Calculated properties

r2SCAN gives tetragonal Ni2CaSi2 (No. 139) a volume per atom of 15 Å³/atom.
r²SCAN+rVV10 predicts that monoclinic Sn3Te2I2 (No. 12) has a volume per atom of 37 Å³/atom.
r2SCAN gives hexagonal Zr6Hf2Mg (No. 187) a volume per atom of 23 Å³/atom.
r2SCAN gives orthorhombic SnFe2 (No. 62) a volume per atom of 15 Å³/atom. Measurements on SnFe2 (P63/mmc) find a volume of 13.45 Å³/atom (diffraction).
r²SCAN+U predicts that rhombohedral MnGeF6 (No. 148) has a volume per atom of 13 Å³/atom.
r2SCAN gives LaPd2Ga2 (P4/nmm) a volume per atom of 20 Å³/atom.
r2SCAN predicts that monoclinic Ag2RhBa6 (No. 14) has a volume per atom of 45 Å³/atom.
r²SCAN+rVV10 gives CeYTe6 (Amm2) a volume per atom of 31 Å³/atom.
r2SCAN gives rhombohedral Zn2BiSbO6 (No. 146) a volume per atom of 13 Å³/atom.
r2SCAN predicts that orthorhombic MgAg2TeSe4 (No. 74) has a volume per atom of 22 Å³/atom.
r2SCAN gives orthorhombic W4TiB6 (No. 65) a volume per atom of 10 Å³/atom.
r2SCAN predicts that trigonal Sc2SrS3 (No. 164) has a volume per atom of 20 Å³/atom.
r2SCAN predicts that tetragonal Ga2InLa3 (No. 123) has a volume per atom of 28 Å³/atom.
r2SCAN gives Mn4Ni15Pd (P4/mmm) a volume per atom of 11 Å³/atom.
r2SCAN predicts that tetragonal Cu2LuTbO2Se2 (No. 99) has a volume per atom of 16 Å³/atom.
r²SCAN+U predicts that W3O8 (Cmmm) has a volume per atom of 12 Å³/atom.
r²SCAN+rVV10 predicts that triclinic C13H14OS (No. 2) has a volume per atom of 9 Å³/atom.
r2SCAN predicts that orthorhombic AlFe5 (No. 65) has a volume per atom of 12 Å³/atom.
r²SCAN+rVV10 gives tetragonal NpBa2Se2S2 (No. 139) a volume per atom of 32 Å³/atom.
r²SCAN+rVV10 gives monoclinic CdS6I2 (No. 12) a volume per atom of 28 Å³/atom.
r2SCAN gives orthorhombic ordered Hf0.5Zr0.5Ga (No. 38) a volume per atom of 19 Å³/atom.
r2SCAN predicts that orthorhombic Al6Zn (No. 63) has a volume per atom of 16 Å³/atom.
r2SCAN predicts that tetragonal IrSc2Si2 (No. 127) has a volume per atom of 16 Å³/atom.
r²SCAN+rVV10 gives tetragonal Bi5InSr8 (No. 82) a volume per atom of 37 Å³/atom.
r2SCAN predicts that K3Ca3IO8 (R-3m) has a volume per atom of 17 Å³/atom.
r²SCAN+rVV10 predicts that monoclinic InTlK2Cl4 (No. 10) has a volume per atom of 31 Å³/atom.
r2SCAN gives rhombohedral Zr7Cu4S16 (No. 160) a volume per atom of 21 Å³/atom.
r²SCAN+rVV10 gives (BIBr2)(BI3) (Pm) a volume per atom of 36 Å³/atom.
r2SCAN gives HfRu6Al5 (Immm) a volume per atom of 14 Å³/atom.
r²SCAN+rVV10 gives orthorhombic ScRb3Sb2 (No. 72) a volume per atom of 43 Å³/atom.
r2SCAN gives tetragonal BiZnPd6 (No. 123) a volume per atom of 16 Å³/atom.
r2SCAN predicts that Ru2Al9 (P21/c) has a volume per atom of 16 Å³/atom.